* CuP2 (P21/c), uniaxial strain ∥ [010]: +0.8%: PBEsol (remark: doubtful) ε∞ (isotropic average) 17.45, n_avg (long-wavelength limit, mean over directions) 4.177 [experimental value: CuP2 (monoclinic, P21/c): electronic permittivity = 10.5 (film, 300 K, spectroscopic ellipsometry)]
* Ni6MgAlC2 (P4/mmm), biaxially strained by +3% in the (001) plane: LDA density of states within about 0.2 eV of the Fermi energy 0.567 states/eV per atom
* SiO2 (P6222): PBEsol calculated minimum direct band gap 5.718 eV [experimental value: SiO2 (P42/mnm): optical gap = 8.75 eV (single crystal, 290 K, optical absorption threshold)]
* MnCoNi6 (Pmm2): PBE ΔEf 0.0 eV atom⁻¹
* MnNbAs2 (P-3m1): PET-OMat-S (machine-learned potential) mean atomic volume 17 Å³ per atom
* In2GaSbAs2 (Imm2): PBEsol ΔEf -0.2 eV atom⁻¹
* defect pyrochlore AgTaO3: r²SCAN+D3(BJ) hole effective mass (harmonic mean over directions) 1.135 m_e
* Co3As4O14 (P-1): r2SCAN maximum atom-resolved spin moment 3.030 μ_B
* Cd3Zn3P4 (P-42m): PBEsol (remark: doubtful) density of states within about 0.2 eV of the Fermi energy 0.126 states/eV per atom
* YHg (Pm-3m): PET-OMAD-S (machine-learned potential) G_Hill 26.66 GPa, Young's modulus (Voigt–Reuss–Hill average) 70.63 GPa, elastic stiffness c11 90.44 GPa, elastic stiffness c12 55.45 GPa, elastic stiffness c44 35.36 GPa, isotropic Poisson ratio (VRH) 0.325
* InGa2Sb3 (P3m1): PBEsol lowest ω_opt(Γ) (< 0 if imaginary) 31.70 cm-1
* schuetteite (Hg3SO6) (P3121), +2.4% biaxial strain in (0001), no Poisson relaxation: LDA calculated minimum direct band gap 0.625 eV
* AgScF4 (P4/mmm), at 4 GPa: r²SCANh calculated energy band gap 3.8 eV
* SbCl3 (R-3), at 1 GPa: optB88-vdW me* 1.11 m_e
* TiPd5 (F-43m): PET-OMat-S (machine-learned potential) mean atomic volume 16 Å³ per atom
* GeScInTe4 (R3m): LDA lowest ω_opt(Γ) (< 0 if imaginary) 21.76 cm-1